| crystal | symmetry | system | theory | result | measured |
|---|---|---|---|---|---|
| cubic Cu26Au | #225 | - | r2SCAN meta-GGA | calculated Eg 0.00 eV | - |
| zinc-blende gallium bismide | #216 | - | r2SCAN meta-GGA | heat of formation -0.03 eV atom⁻¹ | - |
| cubic FeSi31 | #217 | - | r2SCAN meta-GGA | D_calc 2.38 g/cc; crystal binding energy relative to isolated atoms 4.59 eV atom⁻¹ | - |
| LaRhGe2 | Cmcm | (001) surface | r2SCAN+rVV10 | E_vac − EF 3.93 eV | - |
| cubic Ca15PdS16 | #229 | - | HSE06 hybrid DFT | calculated Eg 1.85 eV | - |
| rhombohedral molybdenum diboride | - | - | r2SCAN+rVV10 | D_calc 7.16 g/cc; E_hull (compound itself excluded from the hull) -55 meV atom⁻¹; crystal binding energy relative to isolated atoms 6.63 eV atom⁻¹; density of states at the Fermi level 0.31 per eV per atom | density = 7.12 g/cm³ (rhomb); MoB2 (phase not stated): cohesive energy = 446.1 kcal/mol, or 6.448 eV per atom (derived from formation enthalpy at 298 K) |
| tetragonal ThMg2Si2(102) | #123 | - | r2SCAN meta-GGA | surface energy 1.16 J/m² | - |
| rhombohedral Ba2CuO2Cl | #166 | - | HSE06 hybrid DFT | calculated Eg 3.88 eV | - |
| Ga27SiAs26 | F-43m | - | r2SCAN meta-GGA | bulk modulus B0 72 GPa | - |
| tetragonal ThMg2Ge2 | #123 | - | r2SCAN meta-GGA | V/N 21.4 Å3/atom | - |
| trigonal YGeI | #164 | - | r2SCAN+rVV10 | V/N 29.4 Å3/atom | - |
| LaMg2Ga2 | P4/mmm | (111) surface | r2SCAN meta-GGA | surface energy 0.94 J/m² | - |
| Heusler Cu2ZrAl | - | - | r2SCAN+rVV10 | bulk modulus B0 145 GPa | - |
| tetragonal ScAu4 | #87 | - | r2SCAN meta-GGA | D_calc 15.62 g/cc; E_hull (compound itself excluded from the hull) -37 meV atom⁻¹; crystal binding energy relative to isolated atoms 4.13 eV atom⁻¹; density of states at the Fermi level 0.29 per eV per atom | - |
| orthorhombic Sc2Au(210) | #62 | - | r2SCAN meta-GGA | surface energy 1.46 J/m² | - |
| ThCr2Si2-type SrCo2Si2 | #139 | - | GGA-PBEsol | bulk modulus (K) 89 GPa; shear modulus 69 GPa; Young's modulus 165 GPa | - |
| cubic Ti3PbC | #221 | spin-paired calculation | r2SCAN+rVV10 | heat of formation -0.53 eV atom⁻¹ | - |
| cubic Au2ZrAl(111) | #225 | - | r2SCAN+rVV10 | surface energy 1.51 J/m² | - |
| orthorhombic CeOs2B2 | #70 | compare: elements | DFT-LDA | V0 (LDA) 14.33 Å3/atom; formation energy in the local density approximation -0.397 eV atom⁻¹; highest LDA on-site magnetic moment 0.00 μB | - |
| beta-trilithium phosphate | - | - | r2SCAN meta-GGA | magnetic moment 0.00 μ_B/atom | - |
| ZrOs | Pm-3m | (211) surface | r2SCAN meta-GGA | E_vac − EF 3.38 eV | - |
| aluminium nitride | - | - | r2SCAN meta-GGA | V/N 10.4 Å3/atom | volume = 10.43 Å³/atom (diffraction) |
| YGaCl | P-3m1 | - | r2SCAN+rVV10 | magnetic moment 0.00 μ_B/atom | - |
| tetragonal CuMg26O27(110) | #139 | - | r2SCAN meta-GGA | surface energy 1.04 J/m² | - |